First-principles data

With DFT (PBEsol), we obtain for cubic zirconium monosilicide (space group No. 225) an incompressibility of 121 GPa.
Calculations on trigonal barium lead tungsten oxide BaPbWO$_6$ (space group No. 149) with DFT (PBEsol) yield an incompressibility of 77 GPa.
With DFT (PBEsol), we obtain for monoclinic In1 Na1 S1 Te1 (space group No. 9) an incompressibility of 23 GPa.
With PET-OMat-S (machine-learned potential), we obtain for trigonal Sb2 Te1 Y3 (space group No. 164) an incompressibility of 60 GPa.
Calculations on monoclinic ordered Ta$_{0.5}$Nb$_{0.5}$As (space group No. 7) with DFT (PBEsol) yield an incompressibility of 185 GPa.
With PET-OMat-S (machine-learned potential), we obtain for ZrTi2Ru (space group P4/mmm) an incompressibility of 131 GPa.
With DFT (PBEsol), we obtain for orthorhombic Sr-Cu-Zn compound Sr$_2$CuZn (space group No. 38) an incompressibility of 28 GPa.
Calculations on CuAl6Ge2 (space group P-62m) with PET-OMAD-S (machine-learned potential) yield an incompressibility of 78 GPa.
With MACE-MPA-0 (machine-learned potential), we obtain for Ba2Pb2As2O (space group I4/mmm) an incompressibility of 39 GPa.
Calculations on Mg3Cd4S5Se2 (space group R3m) with MACE-MPA-0 (machine-learned potential) yield an incompressibility of 49 GPa.
With PET-OMAD-S (machine-learned potential), we obtain for rhombohedral indium gallium nitride In$_4$Ga$_3$N$_7$ (space group No. 160) an incompressibility of 146 GPa.
Calculations on orthorhombic titanium platinum lead silicide Ti$_3$Pt$_3$PbSi$_2$ (space group No. 44) with DFT (PBEsol) yield an incompressibility of 161 GPa.
When TeO2 (P43212) is measured, the bulk modulus is 48.7 GPa (single crystal, resonant ultrasound down to 10 K). Calculations on orthorhombic tellurium dioxide (space group No. 19) with DFT (r2SCAN) yield an incompressibility of 28 GPa.
With DFT (LDA), we obtain for cubic Hf-Fe-Ir-Zn compound HfFeIrZn (space group No. 216) an incompressibility of 217 GPa.
Calculations on cubic cesium gold iodide Cs$_2$AuI (space group No. 225) with SevenNet-l3i5 (machine-learned potential) yield an incompressibility of 11 GPa.
With MACE-MPA-0 (machine-learned potential), we obtain for rhombohedral Ga1 Ge1 Sb1 (space group No. 166) an incompressibility of 49 GPa.
With PET-OMAD-S+D3(BJ) (machine-learned potential), we obtain for tetragonal barium magnesium tin selenide BaMgSnSe$_4$ (space group No. 125) an incompressibility of 26 GPa.
Calculations on tetragonal tantalum molybdenum carbide Ta$_4$MoC$_4$ (space group No. 87) with DFT (PBEsol) yield an incompressibility of 299 GPa.
With DFT (PBEsol), we obtain for rhombohedral Hf2 O1 Se1 (space group No. 160) an incompressibility of 164 GPa.
Calculations on Li2Ca2BrCl5 (space group P1) with hybrid DFT (HSE06) yield an incompressibility of 22 GPa.
Calculations on tetragonal Cu2 Ge1 Mn1 S4 (space group No. 82) with DFT (PBEsol) yield an incompressibility of 82 GPa.
Calculations on tetragonal strontium silver silicide SrAgSi (space group No. 119) with PET-MAD-S 1.6 (machine-learned potential) yield an incompressibility of 54 GPa.
Calculations on tetragonal Ta-Cu-Zn compound TaCu$_2$Zn$_3$ (space group No. 123) with DFT (PBEsol) yield an incompressibility of 151 GPa.
With SevenNet-l3i5 (machine-learned potential), we obtain for monoclinic Gd1 Ge1 O1 (space group No. 12) an incompressibility of 95 GPa.